HISS gives Al7PAs6 in R3m a calculated minimum direct band gap of 3.260 eV. DFT-PBEsol gives SrGe2 in I4_1/amd an average volume per atom of 24.8 Å³ per atom. When SrGe2 (P-3m1) is measured, the volume is 25.11 Å³/atom (diffraction). PET-MAD-S 1.6 (machine-learned potential) gives Rb2Ba2AsSb in P4mm a C11 of 28.36 GPa, a C12 of 1.81 GPa, a C13 of 10.92 GPa, a C33 of 26.00 GPa and a C44 of 0.14 GPa. DFT-r2SCAN predicts that Rb2Ca2AsSb in P4mm has a calculated band-gap energy of 1.93 eV. DFT-PBEsol predicts that NaZr2AsTe2 in R-3m has a C33 of 82.18 GPa, a C44 of 31.29 GPa, a ν_H of 0.272, a longitudinal sound velocity v_l (polycrystalline) of 4.003 km s⁻¹, an isotropic aggregate V_S of 2.242 km s⁻¹ and a θ_D from elastic constants of 255.9 K. DFT (LDA) gives HfPdNi2Ge2 in P4mm an average DOS within approximately ±0.2 eV of the Fermi level of 0.996 states/eV per atom. M06-HF gives Li3As in Pm-3n a calculated band-gap energy of 5.69 eV. CAM-B3LYP predicts that RbNaSe in P4/nmm has a calculated band-gap energy of 5.54 eV.